Calculated properties

We ran MACE-MPA-0 (machine-learned potential) on NaRbLa2O4 (P-6m2, hexagonal) (remark: without LO-TO splitting) and found that its ω_max(Γ) is 470 cm⁻¹.

When Cd2Pb2SSe3 (P3m1, trigonal) is calculated with HSE06 hybrid DFT, the calculated band-gap energy is 1.7 eV.

We ran M06-SX on Mg3Cd2ZnS6 (P3m1) and found that its calculated min. direct gap is 2.982 eV.

We ran HSE03 on Na2Se5 (C2/m, monoclinic) (shear strain of +2.25% between the [001] and [010] directions) and found that its strong-absorption onset (α = 10 μm⁻¹) is 1.794 eV, its power reflection coefficient at 589 nm is 38.93 %, its 589 nm refractive index is 4.138, its extinction coefficient at 589 nm is 0.840, its 193 nm refractive index is 1.434 and its extinction coefficient at 193 nm is 1.193.

We ran r²SCAN+D3(BJ) on PNO2F6 (C2/m, monoclinic) (at 1 gigapascals) (remark: doubtful) and found that its hole effective mass (harmonic mean over directions) is 7.882 m_0.

When arsenic monosulfide (P63/mmc, hexagonal) (at 4.5 gigapascals) is calculated with TASK, the density of electronic states g(E) within roughly 0.2 eV on either side of the Fermi level is 0.393 states/eV per atom.

We ran r2SCAN meta-GGA on Cu2In2SiGeSe8 (C2, monoclinic) and found that its mean atomic volume is 25 Å³ per atom.

We ran r2SCAN meta-GGA on gadolinium trifluoride (P63/mmc, hexagonal) and found that its mean atomic volume is 12 Å³ per atom.

We ran HSE06 hybrid DFT on In2SnI4 (C2/m) and found that its calculated band-gap energy is 1.9 eV.

We ran DFT (PBEsol) on BaPd2 (P6/mmm, hexagonal) and found that its density of electronic states g(E) within roughly 0.2 eV on either side of the Fermi level is 0.225 states/eV per atom, its G_Hill is 23.04 GPa, its Hill Young's modulus EH is 61.70 GPa, its C11 is 124.4 GPa, its C12 is 77.71 GPa and its C13 is 34.95 GPa.

When Sc2TaMn (Imm2, orthorhombic) is calculated with DFT (PBEsol), the mean atomic volume is 18 Å³ per atom.

We ran rev-vdW-DF2 on AuAgBr5 (C2/m, monoclinic) (biaxial ε∥ = -0.8%, (100) plane) and found that its mean atomic volume is 31 Å³ per atom.

When Cs3K2AuBi2 (R-3m) is calculated with HSE06 hybrid DFT, the mean atomic volume is 44 Å³ per atom.

We ran DFT (PBEsol) on RaSrBiSbO6 (F-43m, cubic) and found that its conduction-band effective mass is 0.31 m_0.

When Ca2Cd3Cu2 (C2/m) is calculated with PET-OMat-S (machine-learned potential) (remark: without LO-TO splitting), the ω_max(Γ) is 175 cm⁻¹.

We ran LDA+SOC on Pd7Ag (Fm-3m, cubic) and found that its mean atomic volume is 14 Å³ per atom.

When a 2D sheet of aluminum oxide chloride is calculated with DFT (PBEsol), the ionisation energy is 7.8 eV.

When Ti3VS6Se2 (P3m1, trigonal) is calculated with rVV10, the ρ is 3.769 g/cm3, the mean NN distance is 2.465 angstrom, the a-axis lattice constant is 3.376 angstrom, the c-axis length is 24.33 angstrom and the average distance from the Ti site to its 6 nearest neighbors is 2.481 angstrom.

We ran DFT-LDA on ScTiPbN (P-3m1, trigonal) (P-3m1 ordering, 17% unlike pairs) and found that its density of electronic states g(E) within roughly 0.4 eV on either side of the Fermi level is 0.528 states/eV per atom.

We ran HSE06+D3 on Ga2TeSe (P-6m2, hexagonal) and found that its calculated band-gap energy is 1.2 eV. In the lab, GaTe0.5Se0.5 (alloy, monoclinic, C2/m) shows a band gap of 1.8 eV (nanostructure, photoluminescence).

We ran PBEsol+DMFT on Pd4CuAg (C2/m, monoclinic) (keeping the Pd4CuIn lattice) and found that its long-time d-shell moment in the paramagnet (maximum over sites) is 0.085 μB, its largest instantaneous d-shell magnetic moment is 0.634 μB and its mass enhancement factor is 1.115.

We ran PET-OMat-S (machine-learned potential) on Co6PtGe4 (P3m1, trigonal) and found that its lowest zone-center optical phonon frequency (negative if imaginary) is 54.25 cm⁻¹.

When Au9CuNi2 (Cmmm, orthorhombic) is calculated with r2SCAN meta-GGA, the density of electronic states g(E) within roughly 0.4 eV on either side of the Fermi level is 0.516 states/eV per atom.

When Ti6MoCu (I4/mmm) is calculated with DFT-LDA, the density of electronic states g(E) within roughly 0.4 eV on either side of the Fermi level is 1.280 states/eV per atom.